Crystal; Symmetry; Case; Theory; Calculated lowest direct band-gap energy E_dir [eV]; measured
monoclinic MoW2S6; Cm; -; r2SCAN+D3(BJ); 1.597; -
orthorhombic GaIn2As3; Imm2; (100)-oriented surface, film thickness 8.4 Å; hybrid DFT (HSE06); 1.672; -
orthorhombic magnesium germanium diphosphide; Pna21; (010)-oriented surface, film thickness 16.3 Å; hybrid DFT (HSE06); 2.411; bulk MgGeP2 (sphalerite, F-43m): band gap = 2.0 eV
Hg2SeTe; R3m; (11-20) surface, 4.6 Å film; RPBE; 1.430; -
rhombohedral GaIn4As2Sb3; R3m; (11-20)-oriented surface, film thickness 8.9 Å; DFT-PBEsol; 0.785; -
GaAl2P3; P3m1; -; HSE06@PBE; 2.842; -
rhombohedral NiCoVSi3; R3m; -; DFT-PBE; 0.867; -
monoclinic lead sulphite; P21/m; (010)-oriented surface, film thickness 8.0 Å; DFT-PBEsol; 2.567; -
zinc-blende AlP; F-43m; (110) surface, 5.8 Å film; HSE06@PBE; 1.302; bulk AlP (zincblende, F-43m): smallest direct gap = 3.62 eV (300 K, excitonic gap, photoluminescence)
orthorhombic SnSiO4; C2221; (110)-oriented surface, film thickness 10.5 Å; DFT-PBE; 2.615; -
zinc-blende cadmium monoxide; -; (110)-oriented surface, film thickness 10.7 Å; r2SCAN+D3(BJ); 0.663; bulk CdO (Fm-3m): smallest direct gap = 2.28 eV
BiSbSe3; Pnma; -; hybrid DFT (HSE06); 1.466; -
Sc3AlN4; R-3m; (11-20) surface, 4.7 Å film; hybrid DFT (HSE06); 0.954; -
tetragonal Ba2Te3; I41md; (110)-oriented surface, film thickness 9.4 Å; WC; 0.767; -
monoclinic hafnium(IV) oxide; P21/c; (010)-oriented surface, film thickness 5.2 Å; DFT-PBE; 2.095; bulk HfO2 (monoclinic, P21/c): smallest direct gap = 5.61 eV (powder, 300 K, diffuse reflectance)
hexagonal aluminium monoxycarbide; P-6m2; (11-20)-oriented surface, film thickness 6.9 Å; HSE06@PBE; 3.631; -
2H-stannic sulfide; -; two-dimensional structure, layer count 1; hybrid DFT (HSE06); 2.719; bulk SnS2 (CdI2 type (C6), P-3m1): smallest direct gap = 2.88 eV (direct transition, optical absorption)
diamond-cubic germanium; -; (001)-oriented surface, 5.7 Å thick hydrogen-passivated film; PBE0@PBE; 3.510; -
In3AlP4; Cm; (010) surface, 4.1 Å film; HSE06@PBE; 2.692; In3AlP4 (alloy, P63mc): band gap = 2.05 eV (nanostructure, 300 K, cathodoluminescence)
rhombohedral HgCdSSe; R3m; (11-20)-oriented surface, film thickness 6.3 Å; PBE+D3; 1.176; -
LaSO; Cmce; (110) surface, 5.4 Å film; revPBE; 2.294; -
B4N3P; R-3m; -; r2SCAN+D3(BJ); 3.213; -
monoclinic TiSc2SiO7; Cm; (010)-oriented surface, film thickness 8.7 Å; DFT (r2SCAN); 4.371; -
matlockite-type BaFCl; P4/nmm; -; PBE0@PBE; 7.659; -